Computed values

* rhombohedral GaLu₂Te [No. 166]: HISS density of states within about 0.2 eV of the Fermi level 0.278 states/eV per atom, mean Fermi velocity 7.509 10⁵ m/s
* rhombohedral AlZr₂N [No. 166], lattice fixed to that of Zr₂InN: OFR2 density of states within about 0.2 eV of the Fermi level 0.405 states/eV per atom, mean Fermi velocity 4.250 10⁵ m/s
* cubic PtNi [No. 221], lattice fixed to that of NiAl: LDA density of states within about 0.2 eV of the Fermi level 1.481 states/eV per atom, mean Fermi velocity 3.217 10⁵ m/s, largest spin moment on one atom 0.000 μB [experimental value: unstrained Ni0.5Pt0.5 (alloy, Fm-3m): ordered moment 0.28 μB (for Ni, magnetic diffuse neutron scattering)]
* cubic NiCo₃ [No. 221], at a pressure of 1.5 GPa: HSE06 density of states within about 0.2 eV of the Fermi level 0.408 states/eV per atom, spin polarisation near the Fermi level -37.16 %, largest spin moment on one atom 2.069 μB
* V7W [I4/mmm]: HSE06 density of states within about 0.2 eV of the Fermi level 1.161 states/eV per atom
* cubic Tl₄As₃Bi [No. 215]: GAM density of states within about 0.2 eV of the Fermi level 0.216 states/eV per atom, shear modulus (Hill average) 12.00 GPa, Young's modulus (Hill average) 31.09 GPa, elastic constant C11 36.09 GPa, elastic constant C12 19.94 GPa, elastic constant C44 15.66 GPa
* Pt5Al3 [Cmmm]: WC density of states within about 0.2 eV of the Fermi level 0.315 states/eV per atom
* MgScNi [Cmcm]: HSE06 density of states within about 0.2 eV of the Fermi level 0.565 states/eV per atom